Calculated properties

Ca3InP3 [#62] by hybrid DFT (HSE06) → theoretical E_g (direct) 1.68 eV
HfSnO3 [#148] by vdW-DF-cx → theoretical E_g (direct) 3.20 eV
beta-Ga2Se3 [Cc] by HSE06+D3 → theoretical E_g (direct) 2.19 eV, mass per unit volume 5.26 g cm⁻³, energy above the lowest-energy combination of other phases -29 meV atom⁻¹; vs experiment: band gap 1.98 eV (β, 300 K, electrical)
defect chalcopyrite zinc selenogallate by HSE06+D3 → theoretical E_g (direct) 2.65 eV, mass per unit volume 5.35 g cm⁻³, energy above the lowest-energy combination of other phases -29 meV atom⁻¹; vs experiment: band gap 2.47 eV (powder, 295 K, diffuse reflectance), density 5.1 g/cm³